Fe (Fd-3m) | MEAM (force field) | cell volume per atom 12 Å3/atom [experiment: Fe (Im-3m): volume = 11.78 Å³/atom (diffraction)]
Ti2GeSi3 (C2), (100) surface, 8.4 Å film | MACE-MPA-0 (machine-learned potential) | E$_{surf}$ 1.7 J/m²
indium aluminum antimonide InAl$_2$Sb$_3$ (P3m1), (11-20) facet, film 9.0 angstroms in thickness | SCAN | theoretical electronic band gap 1.0 eV
tantalum molybdenum sulfide TaMoS$_4$ (P-6m2), neutral antisite tantalum on the molybdenum sublattice, supercell size: 24 atoms, reference: pure elements | PBE+D3(BJ) | ΔE$_f$ -0.6 eV